Simulation summary

Within r²SCAN+rVV10, CaBi3 (Pm-3m) is found to have a volume per atom of 30.1 A^3/atom.
Within r2SCAN, K2ZrSe3 (Cmc21) is found to have a volume per atom of 32.8 A^3/atom.
hexagonal CsDyO$_{2}$ (P6$_{3}$/mmc) was studied in r2SCAN, where its volume per atom equals 18.4 A^3/atom.
cubic UMn (I2$_{1}$3) was studied in r2SCAN, where its volume per atom equals 17.5 A^3/atom.
Within r²SCAN+rVV10, rhombohedral Pd$_{3}$Se$_{2}$ (R32) is found to have a volume per atom of 18.6 A^3/atom.
Na25Bi3O18 (P-3) was studied in r²SCAN+rVV10, where its volume per atom equals 15.4 A^3/atom.
Within r2SCAN, orthorhombic SrAgGe$_{2}$ (Pnma) is found to have a volume per atom of 23.1 A^3/atom.
Within r²SCAN+rVV10, orthorhombic Cs$_{2}$S$_{3}$ (dicesium trisulfide) (Cmc2$_{1}$) is found to have a volume per atom of 33.4 A^3/atom. Measurements on it find a volume of 34.21 Å³/atom (diffraction).
rhombohedral Bi$_{3}$SbTe$_{6}$ (R3m) was studied in r²SCAN+rVV10, where its volume per atom equals 34.7 A^3/atom.
Within HSE06, Ba2GeP2 (P21/c) is found to have a volume per atom of 29.8 A^3/atom.
Within r2SCAN, cubic Ca$_{3}$AgO$_{4}$ (Pm-3m) is found to have a volume per atom of 13.3 A^3/atom.
orthorhombic ZnBe$_{2}$Se$_{3}$ (Imm2) was studied in HSE06, where its volume per atom equals 18.9 A^3/atom.
cubic MgGa$_{5}$O$_{8}$ (F-43m) was studied in r2SCAN, where its volume per atom equals 10.6 A^3/atom.
tetragonal Nb$_{2}$B (I4/m) was studied in r2SCAN, where its volume per atom equals 13.7 A^3/atom.
La3Cu2 (R-3) was studied in r2SCAN, where its volume per atom equals 27.4 A^3/atom.
full-Heusler Ru$_{2}$CrGe was studied in r2SCAN, where its volume per atom equals 13.3 A^3/atom.